crystal & symmetry & experiment & functional & atomic volume [Å³/atom] \\
\hline
monoclinic ordered W$_{0.5}$Mo$_{0.5}$O$_{3}$ & P2$_{1}$/c & - & r2SCAN+U & 13 \\
BaSrBiAlO6 & I-4 & - & r2SCAN & 13 \\
Y5GaSe4 & I4/m & - & r2SCAN+rVV10 & 24 \\
orthorhombic ScHf$_{2}$Ir$_{2}$PtSnBiTe & Imm2 & - & r2SCAN & 22 \\
tetragonal Be$_{3}$PtTe$_{4}$ & P4$_{2}$/mmc & - & r2SCAN+rVV10 & 23 \\
monoclinic Hg$_{3}$SeS$_{2}$ & C2 & - & r2SCAN & 26 \\
cubic Li$_{7}$MgCu$_{4}$Si$_{4}$ & P-43m & - & r2SCAN & 13 \\
rhombohedral LaBi$_{3}$Ge$_{3}$Se$_{3}$S$_{9}$ & R3c & - & r2SCAN & 25 \\
tetragonal BaLa$_{2}$ZnTe$_{5}$ & I4/mcm & - & r2SCAN & 34 \\
orthorhombic CuTa$_{4}$Te$_{4}$ & Pbam & - & rev-vdW-DF2 & 26 \\
MgAgAs-type HfNiSn & - & volume 18.77 Å³/atom (diffraction) & r2SCAN & 19 \\
LuWB4 & P6/mmm & - & HSE06 & 10 \\
orthorhombic CdAl$_{2}$Te$_{4}$ & Pmm2 & - & r2SCAN+rVV10 & 32 \\
Ni2VO4F & P21/c & - & r2SCAN+U & 13 \\
triclinic LiPtAsO$_{5}$ & P-1 & - & r2SCAN & 11 \\
RuAs3 & Im-3 & - & r2SCAN & 19 \\
trigonal CoNi$_{2}$Be$_{3}$ & P-3m1 & - & r2SCAN & 9 \\
Sc2Nb2SnC3 & P63/mmc & - & PBEsol & 14 \\
HfZr5N8 & R-3m & - & r2SCAN & 14 \\
tetragonal ordered Hf$_{0.5}$Zr$_{0.5}$Os & P4/mmm & - & r2SCAN & 17 \\
orthorhombic SrLaRh$_{2}$O$_{6}$ & Pmn2$_{1}$ & - & r2SCAN & 12 \\
orthorhombic MgZr$_{2}$N$_{3}$ & Immm & - & r2SCAN+rVV10 & 12 \\
monoclinic LiCu$_{3}$Hf$_{2}$O$_{6}$ & C2/m & - & r2SCAN+U & 13 \\
Be & R-3m & Be (P63/mmc): volume 8.11 Å³/atom (diffraction) & vdW-DF3-opt2 & 8 \\
tetragonal Ra$_{4}$SnBi & I4mm & - & r2SCAN & 50 \\
Be4Te3Se & P-43m & - & r2SCAN & 21 \\
Fe3Al2Si3 & P-4n2 & Fe3Al2Si3 (P-1): volume 12.54 Å³/atom (293 K, diffraction) & r2SCAN & 12 \\
Be₃AgCu₅Co & P4mm & - & r2SCAN & 11 \\
triclinic NiMn$_{2}$GaO$_{6}$ & P1 & - & r2SCANh & 10 \\
tetragonal LaCu$_{4}$P$_{3}$ & P4/nmm & volume 15.40 Å³/atom (90 K, diffraction) & r2SCAN & 15 \\
trigonal Re$_{3}$CN & P-3m1 & - & r2SCAN & 11 \\
hexagonal La$_{3}$PdGa$_{3}$Si$_{2}$ & P-62m & - & r2SCAN & 23 \\